Simulation summary

formula, space group, case, expt., method, result
indium(III) phosphide (InP), -, +2% isotropic strain within the (110) plane, "unstrained InP (zincblende, F-43m): band gap = 1.42 eV (0 K)", r2SCAN0, calculated lowest direct band-gap energy E_dir 2.116 eV; elastic strain energy 8.927 meV atom⁻¹; ⟨σ_∥⟩ (tension positive) 2.878 GPa
rock-salt strontia, -, -, "smallest direct gap = 5.79 eV (NaCl type, single crystal, 2 K, direct gap at X point)", HISS+SOC, calculated lowest direct band-gap energy E_dir 5.587 eV
chalcopyrite CuAlSe2, I-42d, +2.25% uniaxial strain along [110], "unstrained CuAlSe2 (chalcopyrite, I-42d): band gap = 2.67 eV (298 K)", hybrid DFT (HSE06), "calculated lowest direct band-gap energy E_dir 2.228 eV; elastic strain energy 2.661 meV atom⁻¹; uniaxial stress (+ tensile, − compressive) 1.712 GPa"
YAl3N4, "Pmm2, #25", -, -, TPSSh, calculated lowest direct band-gap energy E_dir 3.192 eV
Ba2SrCaC4O12, "Pm, #6", -, -, DFT (PBEsol), calculated lowest direct band-gap energy E_dir 4.738 eV
AlPSiSe, P3m1, on the lattice of AlAsSiSe, -, PBEsol+D3(BJ), calculated lowest direct band-gap energy E_dir 0.990 eV
hafnium molybdate (HfMo2O8), "P-3m1, #164", -1.2% isotropic strain within the (0001) plane, -, DD-RSH-CAM, calculated lowest direct band-gap energy E_dir 6.623 eV
RbClF2, "R-3m, #166", -, -, r2SCANh, calculated lowest direct band-gap energy E_dir 5.066 eV
K2TlVSe4, "I-42m, #121", [001] axis strained uniaxially by -1%, -, hybrid DFT (HSE06), "calculated lowest direct band-gap energy E_dir 2.233 eV; elastic strain energy 0.489 meV atom⁻¹; uniaxial stress (+ tensile, − compressive) -0.500 GPa"
BNbO4, F-43m, -, -, evGW@r2SCAN, calculated lowest direct band-gap energy E_dir 7.495 eV
Cd3BiClI2, "Pm, #6", -, -, B1WC, calculated lowest direct band-gap energy E_dir 0.840 eV
Cd2Mg3ZnSe6, "P1, #1", -, -, hybrid DFT (HSE06), calculated lowest direct band-gap energy E_dir 2.551 eV; harmonic average of the effective mass of holes over crystal directions 0.406 m0; G_H 18.44 GPa; Young's modulus E in the Hill approximation 49.37 GPa; Poisson's ratio (Voigt–Reuss–Hill average) 0.339; polycrystalline longitudinal sound velocity 4.172 km s⁻¹
Be2CdHgTe4, "I-4, #82", -, -, DFT (r2SCAN), calculated lowest direct band-gap energy E_dir 1.553 eV
magnesium selenide (MgSe), "Pmmn, #59", -, "MgSe (zinc blende, F-43m): band gap = 4.05 eV (300 K)", hybrid DFT (HSE06), calculated lowest direct band-gap energy E_dir 3.582 eV
ordered Mg0.25Cd0.75Se, "P-43m, #215", -, -, hybrid DFT (HSE06), calculated lowest direct band-gap energy E_dir 2.036 eV
FrCdCl3, "Pm-3m, #221", -, -, DD-RSH-CAM, calculated lowest direct band-gap energy E_dir 5.158 eV
B2PSb, "I-42d, #122", in the unit cell of B2PAs, -, hybrid DFT (HSE06), calculated lowest direct band-gap energy E_dir 1.513 eV
pyrite-type SnN2, -, -, -, DD-r2SCANH, calculated lowest direct band-gap energy E_dir 2.682 eV
LiScAuAl, "F-43m, #216", in the unit cell of LiScAuGa, -, GW (G₀W₀@r2SCAN), calculated lowest direct band-gap energy E_dir 1.519 eV
HgCdSSe, P63mc, on the lattice of HgZnSSe, -, N12-SX, calculated lowest direct band-gap energy E_dir 0.988 eV
cubic CdO2, Pa-3, -, -, DD-r2SCANH, calculated lowest direct band-gap energy E_dir 3.983 eV
m-zirconium dioxide, -, "uniaxial [010] strain of -3.6%, laterally clamped", "unstrained ZrO2 (monoclinic, P21/c): smallest direct gap = 5.3 eV (electron energy loss spectroscopy)", GW (G₀W₀@HSE06), calculated lowest direct band-gap energy E_dir 6.232 eV
KTlI2, "R3m, #160", [11-20] axis strained uniaxially by +3%, -, DFT (r2SCAN), calculated lowest direct band-gap energy E_dir 3.280 eV
cubic rubidium magnesium chloride, -, "+1% biaxial strain in (110), no Poisson relaxation", -, WC, calculated lowest direct band-gap energy E_dir 4.353 eV